Simulation summary

PdCuNiSn (space group F-43m) by PET-OMat-S (machine-learned potential) → stiffness matrix element C11 128.1 GPa, stiffness matrix element C12 150.0 GPa, stiffness matrix element C44 57.65 GPa
Ti2CN (space group R-3m), on the lattice of Zr2CN by SevenNet-l3i5 (machine-learned potential) (remark: without LO-TO splitting) → highest Γ-point phonon frequency 505 cm-1
W4SSe7 (space group Cm), +3% uniaxial strain along [100] by PBE+D3(BJ) → mean atomic volume 20.1 Å^3/atom
PbSiC2 (space group P3m1) by PET-MAD-S 1.6 (machine-learned potential) (remark: without LO-TO splitting) → highest Γ-point phonon frequency 833 cm-1
SnGeO2 (space group Cmc21), at 1 GPa by GLLB-SC → computed E_g 2.61 eV
W3MoS8 (space group Imm2), -3% biaxial strain in the (010) plane, other dimensions held by GFN1-xTB (tight binding) (remark: doubtful) → effective mass of electrons 0.83 m_e
Sc4InN5 (space group Immm), -1.5% biaxial strain in the (001) plane by PBEsol → ΔE vs. the undeformed cell 7.786 meV per atom, ⟨σ_∥⟩ (tension positive) -7.143 GPa
Ni3Zn3Ge2 (space group Pm), +1.5% biaxial strain in the (001) plane, other dimensions held by LDA → average DOS within approximately ±0.2 eV of the Fermi level 0.405 states/eV per atom
HfZrTi2Si8 (space group Cm), at 4 GPa by LDA → average DOS within approximately ±0.4 eV of the Fermi level 0.270 states/eV per atom
InGa4AlN6 (space group P3m1) by mBJ → hole effective mass (harmonic mean over directions) 0.815 m_e
PbTaO3 (space group Pm-3m), at 20 GPa by vdW-DF-cx → average DOS within approximately ±0.2 eV of the Fermi level 0.398 states/eV per atom
Hg6Se3TeS2 (space group P2) by HSE06@PBE → computed E_g^dir 1.187 eV
BaNi2As2 (space group C2/m), +1.6% biaxial strain in the (001) plane, other dimensions held by PBEsol → computed E_g 0.00 eV [measured: unstrained BaNi2As2 (C2/m): band gap = 0 eV (a metal, no gap)]
MgCo2O3 (space group Cmc2_1) by PBEsol → magnetization M 0.99 μ_B/atom
SrY2CoO5 (space group Immm), +2.4% biaxial strain in the (001) plane, other dimensions held by PBEsol (remark: doubtful: the k-mesh, or the interpolation on it, may be too coarse) → magnetization M 0.24 μ_B/atom
ScCu2InO4 (space group C2/m) by r2SCAN → effective mass of electrons 0.52 m_e